DFT results

LDA predicts that Pt2CuB in P-3m1 has a calculated bandgap energy of 0.00 eV. optB88-vdW gives rhombohedral AuAg3Se2 in R32 a calculated bandgap energy of 0.00 eV. Experimentally, AuAg3Se2 (I4132) has a band gap of 0.9 eV (powder, diffuse reflectance). HSE06 predicts that monoclinic Ni2CuPt3Nb6 in C2/m (10 GPa) has a calculated bandgap energy of 0.00 eV. HSE12s gives SrNi2Si2 in I4/mmm a calculated bandgap energy of 0.00 eV. PBE0 gives tetragonal Zn2CdS3 in I-4m2 ((001) plane strained biaxially by +0.75%) a calculated bandgap energy of 3.44 eV. HSE06+D3 gives rhombohedral H3OI in R3m (same cell size and shape as H3OBr) a calculated bandgap energy of 5.32 eV. evGW0@r2SCAN gives tetragonal SnMgCuAgTe4 in I-4 (+2% [001] uniaxial strain) a calculated bandgap energy of 0.62 eV. HISS predicts that rhombohedral strontium hexafluorotitanate in R-3m ((0001) plane strained biaxially by -0.75%) has a calculated bandgap energy of 7.56 eV. LDA gives CuAu-ordered InGaP2 in P-4m2 (-1% uniaxial strain along [001]) a calculated bandgap energy of 0.75 eV. In the lab, unstrained InGaP2 (phase not stated) shows a band gap of 1.8 eV. DD-RSH-CAM predicts that cubic ordered Mg0.75Hg0.25S in P-43m has a calculated bandgap energy of 3.57 eV. LDA predicts that cubic SnMg6S8 in Fm-3m has a calculated bandgap energy of 1.27 eV. optB88-vdW predicts that TiNbRu3Al in Amm2 has a calculated bandgap energy of 0.00 eV.